CoSn in P6/mmm, (0001) surface, slab: large; RPBE; E_ads(H) from RPBE -0.86 eV; E_ads(Cl) from RPBE -1.16 eV; DFT-RPBE ΔΔE_ads(H − Cl) 0.30 eV
Cu2InTe2 in #139; r2SCAN+rVV10; V/N 23 Å3/atom
CaNiBN in #129; r²SCAN; V/N 12 Å3/atom
In3TaO7 in C2221; HSE; theoretical minimum direct band gap 2.84 eV; theoretical Eg (with SOC) 2.78 eV; ρ_calc 7.72 g/cm3; energy relative to competing phases 123 meV atom⁻¹
α-Bi2O3 in #14, element: O, temperature: 1200, vacancies: 2; PET-MAD corrected by r2SCAN+U, by classical dynamics; log10 of the O tracer diffusion coefficient (or its upper bound) at 1200 K with 2% O vacancies, from MD with a DFT-corrected potential -6.80 cm²/s; base-10 logarithm of the oxygen ion conductivity (or its upper limit) at 1200 K with 2% vacancies on the oxygen sublattice from molecular dynamics using a DFT-corrected interatomic potential -1.36 S/cm; activation energy of oxygen self-diffusion with 2% vacancies on the oxygen sublattice from molecular dynamics with a DFT-corrected interatomic potential 1.01 eV
Hf2TiO6 in P21/c, (13-1) surface; r²SCAN; specific surface energy 1.3 J/m2
Cu10Al11SiO23F in #6; r2SCAN+U+rVV10; V/N 10 Å3/atom
MgGa5O8 in #216; r²SCAN; enthalpy of formation -2.1 eV atom⁻¹
La12Ni8O27 in #8; r2SCAN+U; ρ_calc 6.93 g/cm3; energy relative to competing phases 25 meV atom⁻¹
CdTe in Pbca; r2SCAN+rVV10; V/N 35 Å3/atom [measured: CdTe (F-43m): volume = 34.01 Å³/atom (diffraction)]
Mg2WPt9 in #123, (113) facet; r²SCAN; energy of adsorption of CO (r²SCAN meta-GGA) -2.25 eV
In6Al6SbAs11 in #1; r2SCAN+rVV10; enthalpy of formation -0.5 eV atom⁻¹